DFT results

formula; space group; system; functional; remark; computed bandgap energy [eV]; experiment
Ag2ZnSn; #65; -; HSE06 hybrid DFT; doubtful: it relaxed to a cell whose proportions differ from the given one's by over 8%; 0.00; -
FeRuPt2; #123; -; HSE06 hybrid DFT; -; 0.00; -
SrPd2Al; #194; -; GGA-PBEsol; -; 0.00; -
Sc2S3; C2/m; -1.5% uniaxial strain along [010]; HSE06 hybrid DFT; -; 2.03; unstrained Sc2S3 (Fddd): band gap 2.53 eV (powder, diffuse reflection spectroscopy)
Bi2Se2Te; #71; -; rSCAN; -; 0.63; Bi2Se2Te (alloy, R-3m): band gap 0.25 eV (ARPES at 10-80 K)
Ca2SnO4; #55; +3% (001) biaxial strain, out-of-plane dimension fixed; HSE06 hybrid DFT; -; 4.31; unstrained Ca2SnO4 (Pbam): band gap 5.05 eV
SrLa2S2F4; I4/mmm; +0.5% biaxial strain in the (001) plane; evGW@r2SCAN; -; 4.46; -
D019 Fe3Ga; #194; ε_[0001] = -0.8%, uniaxial; PBEsol+DMFT; -; 0.00; -